Computed values

When GeSi3O8 in P-4m2 (at 9 GPa) is calculated with SevenNet-0 (machine-learned potential), the volume per atom is 17 A^3/atom.

When cubic calcium hafnate is calculated with PBE, the me* is 0.52 m₀.

We ran PBE on BaO2 in Cmmm (remark: doubtful: it relaxed to a cell whose proportions differ from the given one's by over 8%) and found that its volume per atom is 18 A^3/atom. In the lab, BaO2 (I4/mmm) shows a volume of 16.33 Å³/atom (diffraction).

We ran PBE on face-centered cubic ruthenium and found that its volume per atom is 14 A^3/atom. In the lab, Ru (P63/mmc) shows a volume of 13.57 Å³/atom (diffraction).

We ran PBEsol on Rb2InCuCl6 in Fm-3m, #225 (under biaxial strain of +2.4% in the (001) plane) and found that its total energy per atom referenced to zero strain is 0.680 meV/atom and its mean biaxial stress (tension positive) is 0.397 GPa.

When CdZnSeO in I212121, #24 is calculated with MACE-MPA-0 (machine-learned potential), the formation enthalpy is -1.0 eV per atom.

When WMoO6 in P21 (+2.4% biaxial strain in the (001) plane) is calculated with PET-MAD-S 1.6 (machine-learned potential), the minimum optical phonon frequency ω_min at the Γ point (imaginary modes negative) is 59.57 cm-1.

When LuInSn in Imma is calculated with revPBE, the formation enthalpy is -0.1 eV per atom.